crystal & symmetry & system & theory & remark & result & experiment \\
\hline
trigonal CsPbGaCl$_6$ & P312 & - & PBEsol & without LO-TO splitting & highest phonon wavenumber at q = 0 (without LO–TO splitting) 267 cm⁻¹ & - \\
tetragonal GaAl$_6$BN$_8$ & P-4m2 & (001) in-plane biaxial strain of +2% & PBEsol & - & lowest zone-centre optic mode frequency (negative when imaginary) 201.7 cm⁻¹; directionally averaged lattice thermal conductivity κ$_L$ at room temperature 53.76 W/(m·K); basal-plane (⊥ c) lattice thermal conductivity at room temperature 55.35 W/(m·K); lattice thermal conductivity in the c direction at room temperature 50.57 W/(m·K); directionally averaged lattice thermal conductivity at room temperature without isotope scattering 54.96 W/(m·K) & - \\
V₂SSeTe₂ & P3m1, #156 & - & rVV10 & - & elastic constant C$_{13}$ 16.60 GPa; elastic constant C$_{33}$ 47.30 GPa; elastic constant C$_{44}$ 10.87 GPa; largest local spin magnetic moment μ$_{spin}$ 1.196 μB; Poisson's ratio (Voigt–Reuss–Hill average) 0.301 & - \\
Cs3Au2Cl & Immm & - & PBEsol & - & static k value 6.6 & - \\
BaSbO3 & R-3 & - & PBEsol & - & cell volume per atom 15.1 Å^3/atom & - \\
Cu4SiGeTe6 & Cm & - & HSE06 & - & DOS near E$_F$ (about ±0.4 eV) 0.086 states/eV per atom; excess enthalpy over a mechanical mixture of Imm2 Cu$_2$GeTe$_3$ and Imm2 Cu$_2$SiTe$_3$ -0.206 meV per atom & - \\
cubic Fe$_2$GaV & Fm-3m & (001) in-plane biaxial strain of -2.25% & HSE06 & - & computed minimum direct energy gap 1.571 eV; E(ε) − E(0) 18.57 meV per atom; half-trace of the in-plane stress tensor (compression negative) -12.06 GPa & - \\
monoclinic Be$_2$Zn$_2$TeS$_3$ & Cm & - & PBEsol & - & enthalpy of formation -0.76 eV atom⁻¹ & - \\
wakefieldite (yttrium vanadate) & - & P = 1.5 GPa & r2SCAN & - & lowest zone-centre optic mode frequency (negative when imaginary) 82.75 cm⁻¹; directionally averaged lattice thermal conductivity κ$_L$ at room temperature 9.639 W/(m·K); basal-plane (⊥ c) lattice thermal conductivity at room temperature 8.623 W/(m·K); lattice thermal conductivity in the c direction at room temperature 11.67 W/(m·K); directionally averaged lattice thermal conductivity at room temperature without isotope scattering 9.649 W/(m·K) & YVO4 (I41/amd): thermal conductivity = 9.5 W/(m K) (single crystal, along c, undoped, approximate literature average); YVO4 (I41/amd) at ambient pressure: thermal conductivity = 8.9 W/(m K) (in the basal plane, 295 K, quasi-one-dimensional flash method) \\
cubic Cs$_2$LiIrO$_6$ & Fm-3m & - & PBEsol0 & - & computed electronic band gap 2.13 eV & - \\
orthorhombic NbNi$_2$ & Cmcm & (001) in-plane biaxial strain of +0.8% & SevenNet-0 (machine-learned potential) & - & cell volume per atom 13.1 Å^3/atom & - \\
cubic NiSiGe & F-43m & - & r2SCAN & - & enthalpy of formation -0.19 eV atom⁻¹ & - \\
In3AlAs4 & Pmm2 & - & AM05 & doubtful: the gap is so narrow that the bands may be crossed or inverted & computed electronic band gap 0.13 eV & - \\
tetragonal ScRh$_2$Ag & P4/mmm & - & BEEF-vdW & - & elastic constant C$_{13}$ 122.6 GPa; elastic constant C$_{33}$ 178.2 GPa; elastic constant C$_{44}$ 80.31 GPa; Poisson's ratio (Voigt–Reuss–Hill average) 0.324; polycrystalline longitudinal sound velocity 4.810 km/s; v$_t$ (polycrystal) 2.452 km/s & - \\
monoclinic CsRbTlInO$_4$ & P2/m & - & r2SCAN+D3(BJ) & - & enthalpy of formation -1.44 eV atom⁻¹ & - \\
tetragonal BaRhCoSb$_2$ & I-4m2 & - & HSE06 & - & cell volume per atom 24.0 Å^3/atom & - \\
monoclinic WMoSiGe$_3$ & Cm & - & r2SCAN & - & lowest zone-centre optic mode frequency (negative when imaginary) 124.8 cm⁻¹ & - \\
tetragonal AgInGeO$_4$ & I-4 & - & HSE06 & - & computed electronic band gap 2.26 eV & - \\
hexagonal CrSnO$_2$ & P6$_3$/mmc & (11-20) in-plane biaxial strain of +1.5% & HSE06 & - & computed electronic band gap 0.00 eV & - \\
monoclinic strontium orthoplumbate (Sr$_2$PbO$_4$) & P2$_1$/m & - & MACE-MPA-0 (machine-learned potential) & without LO-TO splitting & highest phonon wavenumber at q = 0 (without LO–TO splitting) 616 cm⁻¹ & - \\
tetragonal CoCu$_2$In & P4/mmm & - & TASK & - & computed electronic band gap 0.00 eV & - \\
monoclinic Sr$_2$Ca$_2$I$_3$Br$_5$ & Cm & - & LDA & - & hole conductivity effective mass (directional harmonic mean) 0.689 m_e & - \\
rhombohedral Sb$_2$S$_2$Se & R-3m & - & LDA & doubtful: it relaxed to a cell whose proportions differ from the given one's by over 8% & Hill shear modulus 32.36 GPa; E$_{VRH}$ 80.27 GPa; elastic constant C$_{11}$ 107.8 GPa; elastic constant C$_{12}$ 32.05 GPa; elastic constant C$_{13}$ 33.71 GPa; elastic constant C$_{33}$ 63.15 GPa & - \\
trigonal AsTe$_2$ & P-3m1 & - & r2SCAN & - & a-axis length 4.205 Å; length of lattice vector c 5.485 Å; density 6.527 g/cm3; average nearest-neighbor distance 2.936 Å & - \\
tetragonal Zr$_6$IrPd & I4/mmm & lattice fixed to that of Ti$_6$IrPd & r2SCAN & - & phonon-limited basal-plane resistivity at room temperature 23.59 uOhm cm; e-ph resistivity at room temperature (I ∥ c) 47.29 uOhm cm; electron-phonon coupling constant λ 0.748; electron mean free path at room temperature 3.715 nm & - \\
Ni2Te & P63/mmc & - & r2SCAN+rVV10 & - & cell volume per atom 15.3 Å^3/atom & - \\
orthorhombic InGa$_2$Al$_2$N$_5$ & Imm2 & - & PBEsol & - & enthalpy of formation -0.78 eV atom⁻¹ & - \\
orthorhombic Hf$_4$CN$_3$ & Pmmm & - & r2SCAN & - & enthalpy of formation -1.84 eV atom⁻¹ & - \\
Sr2PtO4 & Cmmm & - & MACE-MPA-0 (machine-learned potential) & - & lowest zone-centre optic mode frequency (negative when imaginary) 86.59 cm⁻¹ & - \\
HfCrSi2C4 & P3m1 & - & r2SCAN+rVV10 & - & total magnetic moment per atom 0.25 μB per atom & - \\
orthorhombic W$_3$VC$_4$ & Pmm2 & - & PBEsol+DMFT & - & computed electronic band gap 0.00 eV & - \\
monoclinic InMoO$_4$F & C2/m & - & r2SCAN & - & distance from fluorine to the furthest atom in its first coordination sphere 2.123 Å & - \\